Computed values

When Rh substituting for Mg in Mg2SiO4 [Fd-3m] (1 in 8) is calculated with r2SCAN+D3(BJ)-ATM, the substitutional energy is 6.02 eV.

When CaV2O5 [P21/m] is calculated with PBEsol+SOC, the largest local spin magnetic moment μ_spin is 0.912 μB and the largest magnitude of the atomic orbital moment μ_L is 0.018 μB.

When the S_{O} defect (next to 4 Y) in Y₆MoO₁₂ [R3̄, No. 148] (1 in 36) is calculated with r²SCAN, the substitutional energy is 4.66 eV.

We ran LDA (VWN) on a neutral Sr vacancy in SrNi2Si2 [I4/mmm] (25-atom cell) and found that its density of electronic states g(E) within roughly 0.4 eV on either side of the Fermi level is 0.595 states/eV per atom.

When an atomically thin sheet of CuZnBi [Cmcm, No. 63] (1 layer) is calculated with r2SCAN+D3(BJ), the density of electronic states g(E) within roughly 0.2 eV on either side of the Fermi level is 0.233 states/eV per atom.

We ran r²SCAN on a neutral O interstitial in V3Cr5 [P4/mmm] (32-atom cell) and found that its maximum host-atom displacement is 0.302 angstrom.

When the (100) face of YCuBC [P4/nmm, No. 129] (3.5 Å film) is calculated with HSE, the work function φ is 3.47 eV.

When La₃Y₃PSb₅ [P1, No. 1] is calculated with PET-OMat-S (machine-learned potential), the compression modulus is 56 GPa.

When a neutral Ag-on-Mo antisite (8-fold site) in Mo3Ag [Cmmm] (36-atom cell) is calculated with r²SCAN, the mean radial displacement of the defect's first coordination shell (positive outward) is 0.060 angstrom and the maximum host-atom displacement is 0.084 angstrom.

When the (110) face of tetrataenite (NiFe) (8.7 Å film) is calculated with r2SCAN+rVV10, the net spin moment is 1.78 Bohr magnetons per atom.

We ran HISS on Sn3Ge5Si4 [Cm] and found that its computed maximum gap around the Fermi energy is 0.508 eV and its computed electronic gap between occupied and empty levels is 0.508 eV.

When BaZnIn6 [P4/mmm] is calculated with r²SCAN, the lattice parameter along the a axis is 5.028 angstrom and the lattice parameter c is 8.765 angstrom.

When the (110) face of WNi₃Zn₂ [P4/mmm, No. 123] (7.5 Å film) is calculated with HSE, the density of electronic states g(E) within roughly 0.2 eV on either side of the Fermi level is 0.414 states/eV per atom.

We ran HISS on the (101) surface of Ba3In2O4S2 [I4/mmm] (4.2 Å film) and found that its E_vac − E_CBM is 3.25 eV.

When the (112̄0) face of BaFeO₆I [P312, No. 149] (7.9 Å film) is calculated with PET-OMat-S+D3(BJ) (machine-learned potential) (remark: not the ground state), the specific surface energy is 1.20 J/m^2.

We ran GGA-PBEsol on the neutral V_{Ag} defect in Ca₂NiAgC [P4/mmm, No. 123] (30-atom cell) and found that its density of electronic states g(E) within roughly 0.4 eV on either side of the Fermi level is 0.411 states/eV per atom.

We ran DFT-LDA on Rb₂MgSnTe₄ [I4̄2m, No. 121] and found that its directionally averaged hole effective mass (harmonic mean) is 0.660 m0.

When the (110) face of Pd₇Al₃ [C2/m, No. 12] (11.6 Å film) is calculated with HSE, the work function φ is 4.55 eV.

When the (010) face of Ca₂Pd₂Ga [C2/c, No. 15] (11.3 Å film) is calculated with GGA-PBEsol, the specific surface energy is 1.10 J/m^2.

We ran HSE on the Fe_{Sc} defect in CrB-type scandium monosilicide (1 in 14) and found that its substitutional energy is 2.49 eV.

When the (001) face of NbPtGe [Pnma, No. 62] (7.5 Å film) is calculated with HSE, the computed electronic band gap is 0.00 eV. Experiment gives bulk NbPtGe (Pnma) a band gap of 0 eV (metallic, no gap).

We ran MACE-MPA-0 (machine-learned potential) on BaPt₂Zn₂ [I4/mmm, No. 139] (remark: without LO-TO splitting) and found that its maximum zone-center phonon frequency (no LO-TO splitting) is 150 cm^-1.

We ran DFT-LDA on the Lu_{Cd} defect in NaCl-type cadmium(II) sulfide (12.5% Lu) and found that its computed electronic gap between occupied and empty levels is 0.000 eV.

When a vanadium atom occupying an Os lattice site in Rb₂OsF₂Br₄ [C2/m, No. 12] (1 in 4) is calculated with HSE (remark: doubtful), the computed maximum gap around the Fermi energy is 1.659 eV.